CuSr2O2I (R-3m)
functional: HSE06 hybrid DFT
lattice constant a: 4.087 Å
lattice constant c: 29.97 Å
density: 4.570 g/cm³
mean distance to the nearest neighbour: 2.298 Å
shortest distance from Sr to its first shell of neighbours: 2.444 Å
longest distance from Sr to its first shell of neighbours: 2.444 Å

RuCo3GeSi3 (R3), -3% biaxial strain in the (0001) plane
functional: DFT (PBEsol)
lattice constant a: 6.162 Å
lattice constant c: 8.140 Å
density: 8.092 g/cm³
mean distance to the nearest neighbour: 2.301 Å
shortest distance from Co to its first shell of neighbours: 2.286 Å
longest distance from Co to its first shell of neighbours: 2.896 Å

Zr2TaTe6 (C2/m)
functional: r2SCAN+D3(BJ)
lattice constant a: 15.13 Å
lattice constant b: 3.869 Å
lattice constant c: 9.534 Å
density: 7.096 g/cm³
mean distance to the nearest neighbour: 2.847 Å
β of the conventional cell: 108.8 °

Tl2SeCl4Br2 (I4/mmm), (001) biaxial strain, ε = -1.5%
functional: HSE06 hybrid DFT
lattice constant a: 7.094 Å
lattice constant c: 10.50 Å
density: 4.961 g/cm³
mean distance to the nearest neighbour: 2.685 Å
shortest distance from Se to its first shell of neighbours: 2.389 Å
longest distance from Se to its first shell of neighbours: 2.563 Å

Hf4N3 (C2/m)
functional: r2SCAN meta-GGA
lattice constant a: 10.66 Å
lattice constant b: 3.203 Å
lattice constant c: 5.517 Å
density: 13.58 g/cm³
mean distance to the nearest neighbour: 2.220 Å
β of the conventional cell: 100.9 °

CN2OSe2 (P212121)
functional: r2SCAN+D3(BJ)
lattice constant a: 4.427 Å
lattice constant b: 9.123 Å
lattice constant c: 10.79 Å
density: 3.262 g/cm³
mean distance to the nearest neighbour: 1.530 Å

BiInO3 (Pna21), -1.6% uniaxial strain along [010]
functional: r2SCAN meta-GGA
lattice constant a: 6.011 Å
lattice constant b: 5.547 Å
lattice constant c: 8.459 Å
density: 8.755 g/cm³
mean distance to the nearest neighbour: 2.162 Å
shortest distance from O to its first shell of neighbours: 2.141 Å
observed: BiInO3 (Pna21): a = 5.955, b = 5.602, c = 8.386 Å (diffraction, on the paper's own axes)

InAl3P3As (Pmm2)
functional: r2SCAN meta-GGA
lattice constant a: 3.976 Å
lattice constant b: 3.976 Å
lattice constant c: 11.27 Å
density: 3.389 g/cm³
mean distance to the nearest neighbour: 2.410 Å

Pb4MgSSe4 (I4/m), at 6 GPa
functional: HSE06 hybrid DFT
lattice constant a: 9.165 Å
lattice constant c: 5.895 Å
density: 8.055 g/cm³
mean distance to the nearest neighbour: 2.743 Å
shortest distance from Pb to its first shell of neighbours: 2.825 Å
longest distance from Pb to its first shell of neighbours: 3.094 Å

InPt6Pd2 (Imm2)
functional: r2SCAN meta-GGA
lattice constant a: 3.933 Å
lattice constant b: 8.432 Å
lattice constant c: 8.443 Å
density: 17.77 g/cm³
mean distance to the nearest neighbour: 2.785 Å

W3N (P6322), at 3 GPa
functional: r2SCAN meta-GGA
lattice constant a: 5.073 Å
lattice constant c: 4.728 Å
density: 17.82 g/cm³
mean distance to the nearest neighbour: 2.093 Å
shortest distance from N to its first shell of neighbours: 2.093 Å
longest distance from N to its first shell of neighbours: 2.093 Å

tantalum monophosphide (I41md), -0.8% uniaxial strain parallel to [110]
functional: r2SCAN meta-GGA
lattice constant a: 3.308 Å
lattice constant c: 11.46 Å
density: 11.22 g/cm³
mean distance to the nearest neighbour: 2.519 Å
shortest distance from P to its first shell of neighbours: 2.519 Å
longest distance from P to its first shell of neighbours: 2.536 Å
observed: unstrained TaP (I41md): density = 11.1 g/cm³ (given as specific gravity); unstrained TaP (NbAs type, I41md): a = 3.319, c = 11.341 Å